cupric oxide [P42/mmc], under biaxial strain of +1.5% in the (001) plane | DFT-LDA | cell volume per atom: 10.5 Å^3/atom; vs observed: unstrained CuO (C2/c): volume = 10.13 Å³/atom (diffraction)
InAuSb2 [P3m1] | DFT (PBEsol) | lowest Γ-point phonon frequency excluding acoustic modes (imaginary reported as negative): 26.11 1/cm
Sn4SiC3 [P3m1] | MACE-MPA-0 (machine-learned potential) | cell volume per atom: 18.1 Å^3/atom
Pb2HfRuO6 [P4/mmm] | SevenNet-l3i5 (machine-learned potential) | E_form: -1.72 eV atom⁻¹
rock-salt gallium nitride | DFT (r2SCAN) | static εr: 52.2; vs observed: GaN (hexagonal, P63mc): static permittivity = 9 (298 K)
Nb3TiO8 [Cmmm], -4.5% uniaxial strain along [010], other dimensions held | DFT (PBE) | average DOS within approximately ±0.4 eV of the Fermi level: 0.551 states/eV per atom | strain-induced change in total energy: 38.24 meV per atom | uniaxial tensile stress (negative in compression): -23.98 GPa
ordered Hf1.5Zr1.5N2O3 [Cm], [001]–[100] shear strain: +2.25% | AM05 | calculated smallest direct gap: 2.904 eV
Ba2LaSbO6 [R-3], under biaxial strain of -1% in the (0001) plane | DFT (r2SCAN) (remark: doubtful) | electron band mass: 0.67 m₀
Pt2PdNiSi4 [Pm] | DFT (r2SCAN) (remark: doubtful: it includes the strain energy of another functional's geometry) | E_form: -0.58 eV atom⁻¹
ZrTiVN [P-6m2], under biaxial strain of -2% in the (0001) plane | vdW-DF2 | average DOS within approximately ±0.2 eV of the Fermi level: 1.141 states/eV per atom | strain-induced change in total energy: 12.69 meV per atom | average in-plane stress (tensile positive): -6.679 GPa
Li5FeF8 [Cmmm] | PBE+U | largest atomic spin magnetic moment: 4.400 μB
Ba4Ni6WO16 [I-4m2] | PBE+U | unit-cell edge length a: 9.885 Å | c-axis length: 10.06 Å
SnGeTe2 [Cm], -1.5% biaxial strain in the (100) plane | DFT-LDA | calculated energy band gap: 0.17 eV
InAlSb2 [P-4m2] | CHGNet 0.3.0 (machine-learned potential) | lowest Γ-point phonon frequency excluding acoustic modes (imaginary reported as negative): 21.61 1/cm
IrNi3Si8 [P4/mmm] | DFT (r2SCAN) | cell volume per atom: 13.5 Å^3/atom
Ba3In2O6 [I4/mmm], -2.4% uniaxial strain along [001] | hybrid DFT (HSE06) | calculated energy band gap: 2.23 eV; vs observed: unstrained Ba3In2O6 (tetragonal, I4/mmm): band gap = 2.8 eV (powder)
LiMgPdSn-type VMnCoAl | SevenNet-0 (machine-learned potential) | E_form: -0.39 eV atom⁻¹
GeHf5N8 [Pm] | SCAN (remark: doubtful: it includes the strain energy of another functional's geometry) | E_form: -1.50 eV atom⁻¹
Pr3CoNi [Pnnm] | DFT (PBE) | cell volume per atom: 25.2 Å^3/atom
tetragonal perovskite strontium hafnate | RPBE | cell volume per atom: 14.4 Å^3/atom
ScBN2 [R3m], at 1.5 GPa | DFT-LDA | calculated energy band gap: 2.41 eV
MoPI [P-6m2] | rev-vdW-DF2 | E_form: 0.06 eV atom⁻¹
Ba2SrTi3O9 [P-3m1] | rigid-ion Morse (force field) | cell volume per atom: 12.6 Å^3/atom
Co5Pd2SiGe3 [P-6m2], external pressure of 6 GPa | DFT (r2SCAN) | calculated energy band gap: 0.00 eV
CuCrTiTe4 [Ima2] | DFT (r2SCAN) | net magnetic moment μ: 0.44 Bohr magnetons per atom
Ga7AlP3As5 [Cm] | PBE0@PBE | calculated smallest direct gap: 2.448 eV
ordered Mg0.5Cd0.5SnO3 [R3], +4.5% axial strain along [0001] at fixed cross-section | DFT (PBEsol) | calculated smallest direct gap: 1.635 eV
Sn3SSe5 [P3m1] | optB88-vdW (remark: doubtful) | electron band mass: 0.30 m₀
ordered Hf0.5Zr0.5O2 [P21212] | SevenNet-0 (machine-learned potential) | energy difference ΔE with respect to the P4/nbm phase: -46.31 meV per atom
ordered W0.75Mo0.25Se0.75Te1.25 [Pm], [010] axis strained uniaxially by +0.8% | DFT (r2SCAN) | calculated energy band gap: 0.00 eV
Sc5GaN6 [P2/m], at the lattice parameters of Sc5InN6 | RPBE | electron band mass: 0.28 m₀
InGaTe2 [P-6m2] | PBE+D3(BJ) | lowest Γ-point phonon frequency excluding acoustic modes (imaginary reported as negative): 19.88 1/cm